DFT results

r2SCAN+U predicts that OsMoCl8 (space group #3) has a largest local moment of 1.86 μB, a volume magnetization μ0M of 0.00 T and an energy of the lowest non-ferromagnetic order relative to the ferromagnetic state of -39.4 meV per magnetic atom.

r2SCAN+rVV10 gives potassium tetrachlorochromate(II) (K2CrCl4) (space group #2) a largest local moment of 3.40 μB, a volume magnetization μ0M of 0.00 T and an energy of the lowest non-ferromagnetic order relative to the ferromagnetic state of -3 meV per magnetic atom.

r²SCAN predicts that Mn3Co4Ge (space group #229) has a largest local moment of 3.10 μB, a volume magnetization μ0M of 1.65 T, an absolute value of the spin polarization at EF of 93 % and an energy of the lowest non-ferromagnetic order relative to the ferromagnetic state of 80 meV per magnetic atom.

r2SCAN+rVV10 predicts that Li3Mn(CN2)N (space group #129) has a largest local moment of 3.41 μB, a volume magnetization μ0M of 0.00 T and an energy of the lowest non-ferromagnetic order relative to the ferromagnetic state of -873 meV per magnetic atom.

r2SCAN+U predicts that potassium iron trifluoride (KFeF3) (space group #140) has a largest local moment of 3.42 μB, a volume magnetization μ0M of 0.00 T and an energy of the lowest non-ferromagnetic order relative to the ferromagnetic state of -37 meV per magnetic atom. In the lab, KFeF3 (Pm-3m) shows an ordered moment of 4.42 μB (for Fe).

r2SCAN+U gives Cs2VF6 (space group #63) (remark: the magnetic order is undecided) a largest local moment of 0.76 μB, a volume magnetization μ0M of 0.07 T and an energy of the lowest non-ferromagnetic order relative to the ferromagnetic state of 0.0 meV per magnetic atom.

r²SCAN gives potassium dithioferrate (KFeS2) (space group #167) a largest local moment of 3.32 μB, a volume magnetization μ0M of 0.00 T and an energy of the lowest non-ferromagnetic order relative to the ferromagnetic state of -600 meV per magnetic atom. In the lab, KFeS2 (phase not stated) shows an ordered moment of 2.37 μB (single crystal, for Fe, 77 K, neutron diffraction).

r2SCAN+rVV10 gives CsCrTe (space group #129) a largest local moment of 4.03 μB, a volume magnetization μ0M of 0.00 T and an energy of the lowest non-ferromagnetic order relative to the ferromagnetic state of -245 meV per magnetic atom.

PBE+U gives AgCoF5 (space group #15) a largest local moment of 2.94 μB, a volume magnetization μ0M of 0.00 T and an energy of the lowest non-ferromagnetic order relative to the ferromagnetic state of -63 meV per magnetic atom.

r²SCAN gives Mn2RuGe (space group #123) a largest local moment of 3.59 μB, a volume magnetization μ0M of 0.00 T, an absolute value of the spin polarization at EF of 0.0 % and an energy of the lowest non-ferromagnetic order relative to the ferromagnetic state of -93 meV per magnetic atom.

r²SCAN predicts that Mn2FeGa (space group Cmcm) (remark: the magnetic order is undecided) has a largest local moment of 3.35 μB, a volume magnetization μ0M of 1.97 T, an absolute value of the spin polarization at EF of 47 % and an energy of the lowest non-ferromagnetic order relative to the ferromagnetic state of 2 meV per magnetic atom. Experiment gives Mn2FeGa (tetragonal Heusler (D0_22-type), I4/mmm) a saturation moment per atom of 0.1775 μB (5 K, magnetometry).

r2SCAN+U gives LiFeF4 (space group Immm) a largest local moment of 4.06 μB, a volume magnetization μ0M of 0.00 T and an energy of the lowest non-ferromagnetic order relative to the ferromagnetic state of -2 meV per magnetic atom.

GGA-PBE gives Fe2Be (space group #140) a largest local moment of 2.12 μB, a volume magnetization μ0M of 1.58 T, an absolute value of the spin polarization at EF of 36 % and an energy of the lowest non-ferromagnetic order relative to the ferromagnetic state of 105 meV per magnetic atom.

r2SCAN+U predicts that MnGe2F6 (space group #84) has a largest local moment of 4.28 μB, a volume magnetization μ0M of 0.00 T and an energy of the lowest non-ferromagnetic order relative to the ferromagnetic state of -1 meV per magnetic atom.

r2SCAN+U gives Mn2VF6 (space group #149) a largest local moment of 4.30 μB, a volume magnetization μ0M of 0.31 T and an energy of the lowest non-ferromagnetic order relative to the ferromagnetic state of -28 meV per magnetic atom.

r2SCAN+rVV10 gives cobalt(II) arsenate (Co3(AsO4)2) (space group #166) a largest local moment of 2.56 μB, a volume magnetization μ0M of 0.00 T and an energy of the lowest non-ferromagnetic order relative to the ferromagnetic state of -12 meV per magnetic atom.

r²SCAN predicts that ZrFeCo (space group #74) has a largest local moment of 2.56 μB, a volume magnetization μ0M of 0.75 T, an absolute value of the spin polarization at EF of 14 % and an energy of the lowest non-ferromagnetic order relative to the ferromagnetic state of 24 meV per magnetic atom.

r2SCAN+U gives MgFeF5 (space group #15) a largest local moment of 4.07 μB, a volume magnetization μ0M of 0.00 T and an energy of the lowest non-ferromagnetic order relative to the ferromagnetic state of -22 meV per magnetic atom.

r2SCAN+U gives Li3Ni2Sc3O8 (space group #22) a largest local moment of 1.68 μB, a volume magnetization μ0M of 0.00 T and an energy of the lowest non-ferromagnetic order relative to the ferromagnetic state of -39 meV per magnetic atom.

r2SCAN+U gives CoMnO(AsO4) (space group #15) a largest local moment of 3.41 μB, a volume magnetization μ0M of 0.00 T and an energy of the lowest non-ferromagnetic order relative to the ferromagnetic state of -2 meV per magnetic atom.

r2SCAN+rVV10 gives PaU3Sb5 (space group #193) (remark: the magnetic order is undecided) a largest local moment of 2.60 μB, a volume magnetization μ0M of 0.16 T, an absolute value of the spin polarization at EF of 46 % and an energy of the lowest non-ferromagnetic order relative to the ferromagnetic state of 0.0 meV per magnetic atom.

r²SCAN predicts that PbCu2F6 (space group #5) has a largest local moment of 0.74 μB, a volume magnetization μ0M of 0.00 T and an energy of the lowest non-ferromagnetic order relative to the ferromagnetic state of -44 meV per magnetic atom.

r²SCAN predicts that UPdSb (space group #186) (remark: the magnetic order is undecided) has a largest local moment of 2.62 μB, a volume magnetization μ0M of 0.50 T, an absolute value of the spin polarization at EF of 100 % and an energy of the lowest non-ferromagnetic order relative to the ferromagnetic state of 1 meV per magnetic atom.

r2SCAN+U gives TiTaO4 (space group #12) a largest local moment of 0.68 μB, a volume magnetization μ0M of 0.00 T and an energy of the lowest non-ferromagnetic order relative to the ferromagnetic state of -5 meV per magnetic atom.